NaBS2 (space group P21/c), (010) surface, 8.2 Å film by RPBE => theoretical Eg^dir 2.186 eV
In2Al3P4As (space group Imm2, no. 44) by PBEsol => ΔEf -0.40 eV atom⁻¹
ordered SnSe1.25S0.75 (space group Cm, no. 8), sheet, 1 layer by PBE+D3 (remark: doubtful) => ionization potential 6.22 eV
PbSiC2 (space group P3m1, no. 156), (11-20) face, 5.1 Å film by PBE+D3(BJ) (remark: doubtful) => work function Φ 4.78 eV
Na3BiO4 (space group P2/c, no. 13), Zr_Bi, 1 in 4 by PET-OMat-S (machine-learned potential) => substitution energy -5.96 eV
YScN2 (space group C2/m, no. 12) by PET-OMat-S+D3(BJ) (machine-learned potential) => B0 175 GPa
AuGa8Sb (space group C2, no. 5), neutral Va_Ga (3-fold site), 30-atom cell by r2SCAN => DOS near EF (about ±0.4 eV) 0.380 states/eV per atom
Hf4AgZnAl6 (space group C2/m) by PET-OMAD-S (machine-learned potential) => ΔEf -0.42 eV atom⁻¹
21R-SiC (space group R3m), Ga substituting for Si (site 1 of 7), 14.3% Ga by SCAN (remark: doubtful) => net magnetic moment of the simulation cell (spin only) 0.152 μ_B, maximum site-projected spin moment 0.076 μ_B
L12 Ag3Mg (space group Pm-3m) by PBE => a-axis lattice constant 4.161 angstrom, ρ_calc 8.018 g/cm³, mean NN distance 2.942 angstrom, minimum atomic pair distance r_min 2.942 angstrom; vs experiment: a = 4.109 Å (diffraction)
GeSi3O8 (space group Cmmm), neutral Si vacancy (site 1 of 2), 24-atom cell by PBE (remark: doubtful: the moment doesn't fit the electron count, so bands are partly filled on this k-mesh) => theoretical largest spacing between adjacent energy levels near the Fermi level 3.864 eV, theoretical E_LUMO − E_HOMO 0.000 eV
κ-Fe3AlC (space group Pm-3m) by r2SCAN => DOS near EF (about ±0.4 eV) 0.704 states/eV per atom, electron spin polarization in an energy window around EF -46.64 %, maximum site-projected spin moment 1.996 μ_B
tetragonal ZrO2, (100) face, 9.1 Å film by GLLB-SC => theoretical Eg^dir 5.806 eV; vs experiment: ZrO2 (tetragonal, P42/nmc): smallest direct gap = 5.87 eV (film, nanostructure, 5 nm layers in Al2O3 nanolaminate, Al2O3 absorption subtracted, optical transmission and reflection)
Heusler ZrCo2Sn (space group Fm-3m), (110) surface, 8.8 Å film by PET-OMat-S (machine-learned potential) => surface energy 1.50 J/m2
TiTaSi4 (space group P21/m, no. 11) by WC => ΔEf -0.50 eV atom⁻¹
Na3HfF8 (space group Cmcm, no. 63), neutral H_i, 24-atom cell, from the pure elements by rSCAN (remark: doubtful: it includes the strain energy of another functional's geometry) => formation energy -4.33 eV
Au (space group I4/mmm, no. 139), under +1.6% of biaxial strain in the (001) plane by PBEsol => a-axis lattice constant 2.931 angstrom, c-axis lattice parameter 3.959 angstrom
Bi5SbSeTe8 (space group Cm) by PBE+D3(BJ) => volume per atom 32.7 Å3/atom
beta-Ge3N4, (0001) face, 4.7 Å film by PBE => ionization potential 6.11 eV
hexagonal FeSe, Bi_Se, 1 in 16 by PBEsol => DOS near EF (about ±0.4 eV) 1.156 states/eV per atom, electron spin polarization in an energy window around EF -47.52 %, net magnetic moment of the simulation cell (spin only) 40.98 μ_B, maximum site-projected spin moment 2.671 μ_B
AgCoAl (space group I4mm), (100) surface, 5.8 Å film by r2SCAN => surface energy 1.85 J/m2
CuAu-type In0.5Ga0.5P by PET-OMAD-S (machine-learned potential) => excess enthalpy over a mechanical mixture of F-43m InP and F-43m GaP 21.92 meV/atom
AuInSe2 (space group R3m, no. 160), (11-20) face, 6.5 Å film by PBEsol => surface energy 0.25 J/m2
Mg3Ru2 (space group P4132, no. 213), (001) face, 3.4 Å film by PBEsol => DOS near EF (about ±0.2 eV) 1.069 states/eV per atom
GeSSe (space group P3m1), sheet, 3 layers by PET-OMat-S+D3(BJ) (machine-learned potential) => energy of cleavage 0.36 J/m2
Lu3InAl4O12 (space group R3, no. 146) by mBJ => harmonic mean of the directional hole effective masses 2.442 m₀
Zr3WRu2Si3 (space group Amm2, no. 38), (010) face, 17.7 Å film by PBE => DOS near EF (about ±0.2 eV) 0.519 states/eV per atom
LuNi2Ge2 (space group I4/mmm, no. 139), (100) face, 6.0 Å film by r2SCAN => DOS near EF (about ±0.2 eV) 0.588 states/eV per atom
ordered W0.6Mo0.4 (space group I4/mmm, no. 139), Ta_Mo, 1 in 10 by PBE => DOS near EF (about ±0.4 eV) 0.481 states/eV per atom
GaBi (space group P4/nmm, no. 129), (001) face, 9.4 Å film by SCAN (remark: doubtful: it includes the strain energy of another functional's geometry) => surface energy 0.18 J/m2
ordered In0.75Ga0.25N (space group Cm, no. 8), (010) face, 8.6 Å film by PBEsol+D3(BJ) (remark: doubtful: it includes the strain energy of another functional's geometry) => surface energy 1.81 J/m2
La2Sc8AlInN12 (space group C2/m) by HSE06 => theoretical VBM–CBM gap 1.58 eV